First-principles data

DFT-LDA predicts that the tungsten vanadium oxide WVO4 (Cmmm) ((001) plane strained biaxially by +1%) has a density of states within about 0.2 eV of the Fermi level of 0.536 states/eV per atom, an energy relative to the unstrained cell of 3.348 meV/atom and a mean in-plane stress, positive in tension of 5.677 GPa.

optB88-vdW predicts that the potassium mercury chloride KHgCl3 (Pm-3m) has a volume of 30.2 Å³ per atom.

DFT (PBEsol) predicts that ordered Mg0.2Cd0.8S (I-4m2) (same cell size and shape as MgCd4Se5) has a mean distance to the nearest neighbour of 2.617 Å and a mean distance from the S site to its 4 nearest neighbours of 2.624 Å.

DFT (PBEsol) predicts that zinc-blende InP (F-43m) (remark: without LO-TO splitting) has a top optical phonon of 296 cm⁻¹. When it is measured, the highest zone-centre phonon is 304 cm⁻¹ (at room temperature, by Raman scattering, on a single crystal).

rev-vdW-DF2 gives CdGeN2 (P-6m2) a volume of 16.3 Å³ per atom.

DFT (PBE) predicts that ordered Ge1.5Si1.5N4 (Pm) ((100) plane strained biaxially by +1%) has a volume of 11.9 Å³ per atom.

PET-OMAD-S (machine-learned potential) gives ordered Ge0.5Si0.5O2 (P63mc) (under 5 GPa) a volume of 18.3 Å³ per atom.

DFT-LDA gives ordered In0.5Al0.25Ga0.25P0.75As0.25 (Amm2) a volume of 22.8 Å³ per atom.

DFT (PBE) gives ordered Sc0.8Al0.2N (R-3m) an elastic constant C33 of 444.8 GPa, an elastic constant C44 of 137.6 GPa, a Poisson's ratio (Hill average) of 0.214, a longitudinal speed of sound in a polycrystal of 9.748 km/s, a transverse speed of sound in a polycrystal of 5.882 km/s and an elastic Debye temperature of 872.6 K.

r2SCAN meta-GGA gives the yttrium cadmium indium oxide YCdInO4 (R3m) a volume of 15.1 Å³ per atom.

r2SCAN meta-GGA gives ordered In0.5Ga0.25Al0.25Sb (Pmm2) ([010] axis strained uniaxially by -3%) a volume of 31.6 Å³ per atom.

SevenNet-0 (machine-learned potential) gives LaNbO4 (P21/c) an energy of formation of -3.02 eV per atom.

DFT (PBEsol) predicts that CaSnTi2O6 (Pmm2) has a volume of 12.9 Å³ per atom.

DFT (PBE) predicts that hexagonal diamond Si (P63/mmc) has an energy relative to the I-43m structure of -69.84 meV/atom.

r2SCAN meta-GGA gives Ca4CSeI2 (C2/m) a mean electron mass of 0.52 electron masses.

DFT (PBE) gives tetragonal SnK2Cl6 (P4/mnc) (+3% axial strain along [001] at fixed cross-section) an energy relative to the unstrained cell of 0.922 meV/atom and a uniaxial stress, positive in tension of 0.470 GPa.